{"compound": "BiO6Sr2V", "space_group": "Cmc21", "method": "r²SCAN", "hydrostatic piezoelectric coefficient [pC/N]": 4.8, "least principal strain coefficient in a field along the polar axis [pC/N]": 0.1, "largest piezoelectric shear coefficient [pC/N]": 6.0, "largest coupling of a shear thickness vibration [%]": 1.1}
{"compound": "La4Th", "space_group": "I4/m", "method": "r²SCAN", "volume [Å³ per atom]": 35.5}
{"compound": "CuAlBr4", "space_group": "P-42c", "method": "rev-vdW-DF2", "net magnetic moment [μB per atom]": 0.00}
{"compound": "KSb", "space_group": "P42", "method": "r²SCAN+rVV10", "formation energy [eV per atom]": -0.48, "experiment": "KSb (P21/c): formation enthalpy = -82.42 kJ/mol (298.15 K, National Bureau of Standards selected value)"}
{"compound": "O5Rb2Ti2", "space_group": "C2/m", "method": "r²SCAN+rVV10", "change of the mean refractive index with pressure [10⁻³ per GPa]": 6.78, "largest stress-optic coefficient [per TPa]": 6.9, "largest acousto-optic figure of merit for longitudinal sound [10⁻¹⁵ s³/kg]": 3.24, "largest Brillouin figure n⁷p²/ρv [10⁻⁹ m² s/kg]": 188.6}
{"compound": "NaCaSb", "space_group": "P63/mmc", "method": "r²SCAN+rVV10", "net magnetic moment [μB per atom]": 0.00}
{"compound": "AsMgPSi", "space_group": "I212121", "method": "r²SCAN", "net magnetic moment [μB per atom]": 0.00}
{"compound": "Ag2Cl5KNa2", "space_group": "I4/mmm", "method": "r²SCAN, of the electrons alone", "refractive index": 1.771, "birefringence": 0.022}
{"compound": "FI2KO5", "space_group": "Pc", "method": "r²SCAN+rVV10", "lowest optical vibration at Γ [cm⁻¹]": 48, "highest vibration at Γ, with the longitudinal shift [cm⁻¹]": 875, "mean frequency of the polar vibrations [cm⁻¹]": 101}
{"compound": "NaLiPt2", "space_group": "Imm2", "method": "r²SCAN", "formation energy [eV per atom]": -0.41}
{"compound": "Bi3Te2Cl5", "space_group": "P3", "method": "r²SCAN+rVV10", "theoretical band gap [eV]": 2.29}
{"compound": "BiTe2Tl", "space_group": "R-3m", "method": "vdW-DF-cx", "density [g/cm³]": 8.12, "energy above competing phases [meV/atom]": -32, "experiment": "density = 8.06 g/cm³ (rhombohedral, experimental density)"}
{"compound": "N2NaNb", "space_group": "R-3m", "method": "r²SCAN+rVV10", "hole mass in the heaviest direction [mₑ]": 13.59, "holes' distance to the next band at their edge [eV]": 0.00, "electrons' least distance to the next band, among the states near their edge [eV]": 2.21, "holes' least distance to the next band, among the states near their edge [eV]": 0.00}
{"compound": "CaPbSr", "space_group": "Pnma", "method": "r²SCAN", "formation energy [eV per atom]": -0.76}
{"compound": "AsBaRb", "space_group": "P-62m", "method": "r²SCAN+rVV10", "volume [Å³ per atom]": 37.6}
{"compound": "BaIr2", "space_group": "P6/mmm", "method": "r²SCAN+rVV10", "highest plasma frequency of any direction [eV]": 4.77, "difference between the highest and the lowest plasma frequency [eV]": 3.73}